First-principles data

At the LDA level, ordered In2Se2.5S0.5 (Cm) (-2.4% strain applied along the [010] axis) shows a theoretical smallest direct gap of 0.454 eV. According to DSH+SOC, CuC2NH2Br (P-1) (-1.2% (010) biaxial strain) has a theoretical smallest direct gap of 3.843 eV. At the LDA level, RuNbAs (F-43m) (cell parameters taken from NbRuSb) shows a theoretical smallest direct gap of 1.427 eV. According to HISS+SOC, BiSbV2O8 (P2) ((100)-plane biaxial strain: +4.5%, cell clamped out of plane) has a theoretical smallest direct gap of 3.952 eV. At the HSE06 level, HfLu2MgO6 (R-3) shows a theoretical smallest direct gap of 6.007 eV. According to r2SCAN+SOC, SrPb5Te6 (C2/m) has a theoretical smallest direct gap of 0.603 eV. At the GLLB-SC level, In2Al2P3As (P-4m2) (+3% uniaxial strain along [110], other dimensions held) shows a theoretical smallest direct gap of 1.917 eV. According to PBEsol, Lu2OSeF2 (R-3m) ((11-20)-plane biaxial strain: +2%, cell clamped out of plane) has a theoretical smallest direct gap of 2.494 eV. According to r2SCAN, Sr2ZnO3 (Pnma) (+2% biaxial strain in the (100) plane, other dimensions held) has a theoretical smallest direct gap of 3.062 eV. According to DD-r2SCANH, Mg4Cl3FAt4 (I-42m) has a theoretical smallest direct gap of 3.516 eV. At the HSE06 level, gallium orthoniobate (P2/c) shows a theoretical smallest direct gap of 4.804 eV. According to r2SCAN-L, zinc-blende BeSe (F-43m) (+1.5% biaxial strain in the (001) plane) has a theoretical smallest direct gap of 4.500 eV. When unstrained BeSe (zincblende, F-43m) is measured, the smallest direct gap is 5.5 eV (direct gap at zone centre). According to r2SCAN, ordered K0.5Rb1.5PdH2 (Amm2) (-1.6% strain applied along the [010] axis) has a theoretical smallest direct gap of 1.413 eV. At the HSE06 level, Cu2HgBrCl2I (P1) shows a theoretical smallest direct gap of 1.779 eV. At the B3PW91 level, CaCdAsH (P63mc) (on the lattice of CaCdPH) shows a theoretical smallest direct gap of 2.712 eV. According to HISS, titanium disulphide (P4_2/mnm) (remark: doubtful) has a theoretical smallest direct gap of 0.695 eV. According to MS0, Th3Te3H3IBr2 (Cm) has a theoretical smallest direct gap of 2.261 eV. According to HSE06, ordered CdGeAs0.5P1.5 (C2) ([100] axis strained by +2%, remaining dimensions unchanged) has a theoretical smallest direct gap of 1.206 eV, an energy relative to the unstrained cell of 3.362 meV/atom and a uniaxial stress, positive in tension of 2.296 GPa. At the HSE06 level, Cs3SO4Cl (P-43m) shows a theoretical smallest direct gap of 5.284 eV. According to r2SCAN50, ordered RbAl0.25Ga0.75Si0.5Ge0.5 (Imm2) (+2.4% strain applied along the [001] axis) (remark: doubtful: the k-mesh, or the interpolation on it, may be too coarse) has a theoretical smallest direct gap of 2.349 eV. According to HSE06+D3, solid hydrogen peroxide (HO) ((110)-plane biaxial strain: +2.4%, cell clamped out of plane) has a theoretical smallest direct gap of 7.295 eV, an energy relative to the unstrained cell of 0.111 meV/atom and a mean in-plane stress, positive in tension of 0.921 GPa. At the r2SCAN level, Al4CdP4Te (R3m) shows a theoretical smallest direct gap of 1.350 eV. At the optB86b-vdW level, Sn2TaNbO7 (Cm) (+3% uniaxial strain along [001], other dimensions held) shows a theoretical smallest direct gap of 2.045 eV. At the GW (G₀W₀@r2SCAN) level, WHg2MgN4 (I-42m) shows a theoretical smallest direct gap of 1.766 eV. According to LDA, chalcopyrite Ga0.5Al0.5N has a theoretical smallest direct gap of 3.067 eV. According to rev-vdW-DF2, RhAg2CsF6 (R-3) (+1.6% strain applied along the [11-20] axis) has a theoretical smallest direct gap of 1.583 eV. At the PBEsol+D3(BJ) level, ordered Ga0.75Al0.25N (Amm2) (-1.5% strain applied along the [001] axis) shows a theoretical smallest direct gap of 2.300 eV. When Ga0.75Al0.25N (alloy, P63mc) is measured, the band gap is 3.95 eV (film, 106 nm, 300 K, spectroscopic ellipsometry). At the HSE06 level, Ga3AlAs2Sb2 (P3m1) (-1% biaxial strain in the (11-20) plane) shows a theoretical smallest direct gap of 0.183 eV. According to HSE06, CuBC4N4 (P-43m) (-2.4% biaxial strain in the (001) plane) has a theoretical smallest direct gap of 4.932 eV. According to HSE06, ordered Cs0.2K0.8H (C2/m) (-1% (001) biaxial strain) has a theoretical smallest direct gap of 3.986 eV. According to HISS+SOC, AgCdInS3 (Cm) has a theoretical smallest direct gap of 1.801 eV. According to PBEsol, ordered In0.5Al0.25Ga0.25S (P1) has a theoretical smallest direct gap of 1.321 eV.